Simulation summary

formula & symmetry & system & observed & functional & remark & result \\
\hline
trigonal ordered Cs$_{0.5}$K$_{0.5}$RbZrF$_6$ & P3m1 & - & - & vdW-DF & - & energy of mixing from CsRbZrF6 and KRbZrF6 in the P-3m1 structure 2.366 meV/atom \\
C15 TaCo$_2$ & Fd$\bar{3}$m & zirconium at the tantalum position, 1 in 8 & - & rSCAN & doubtful & net spin moment of the cell 23.21 μB \\
rhombohedral NiO (nickelous oxide) & R$\bar{3}$m & neutral lithium at an interstitial site, 28-atom cell & undoped NiO (R-3m): band gap 4.0 eV (powder, O K-edge x-ray emission and absorption) & GGA-PBEsol & doubtful: the moment doesn't fit the electron count, so bands are partly filled on this k-mesh & calculated widest gap near the Fermi level 0.346 eV; calculated gap between filled and empty levels 0.000 eV \\
rhombohedral Al$_2$NP & R$\bar{3}$m & carbon at the nitrogen position, 25% C & - & r²SCAN & - & density of states within about 0.4 eV of the Fermi level 0.156 states/eV per atom \\
InCl & Cmcm & S substituting for Cl, 1 in 12 & - & GGA-PBEsol & - & calculated widest gap near the Fermi level 0.211 eV; calculated gap between filled and empty levels 0.000 eV \\
orthorhombic BaSi (barium monosilicide) & Cmcm & (001) face, 4.1 Å film & - & rSCAN & - & calculated band gap 0.00 eV \\
orthorhombic MnPd$_2$ & Pnma & neutral vacancy on the palladium sublattice (site 2 of 2), 24-atom cell & - & r²SCAN & - & density of states within about 0.4 eV of the Fermi level 0.347 states/eV per atom; net spin moment of the cell 0.032 μB; largest spin moment on one atom 4.194 μB \\
Na2MgCl4 & Pbam & (100) surface, 6.9 Å film & - & GGA-PBEsol & - & surface energy 0.33 J/m2 \\
monoclinic ordered Na$_{0.75}$Li$_{0.25}$NbO$_3$ & C2 & - & - & GGA-PBEsol & - & volume 13.5 Å³/atom \\
orthorhombic ordered SrCaSi$_{0.5}$Ge$_{0.5}$(100) surface & Pmn2$_1$ & 9.8 Å film & - & GGA-PBE & doubtful: it includes the strain energy of another functional's geometry & surface energy 0.73 J/m2 \\
cubic strontium titanium trioxide & - & - & band gap 3.2 eV (298 K) & LDA+U & - & calculated widest gap near the Fermi level 2.013 eV; calculated gap between filled and empty levels 2.013 eV \\
orthorhombic WTi$_3$O$_8$ & Cmmm & bismuth at the titanium position (site 1 of 2), 1 in 6 & - & LDA & - & density of states within about 0.4 eV of the Fermi level 0.422 states/eV per atom; spin polarisation near the Fermi level 6.54 %; net spin moment of the cell 0.612 μB; largest spin moment on one atom 0.296 μB \\
monoclinic BiSb$_3$SeTe$_5$ & Cm & neutral selenium antisite on the tellurium site (site 4 of 5), 30-atom cell, from the pure elements & - & PET-MAD-S 1.6+D3(BJ) (machine-learned potential) & - & formation energy -0.08 eV \\
monoclinic ordered Ta$_{0.5}$Nb$_{0.5}$N & Pm & - & - & MACE-MPA-0 (machine-learned potential) & - & volume 11.4 Å³/atom \\
tetragonal RbLaMg$_2$O$_4$ & P4/mmm & - & - & MACE-MPA-0 (machine-learned potential) & - & volume 16.2 Å³/atom \\
TiNbRu2 & Fm-3m & - & - & GGA-PBEsol & - & volume 14.8 Å³/atom \\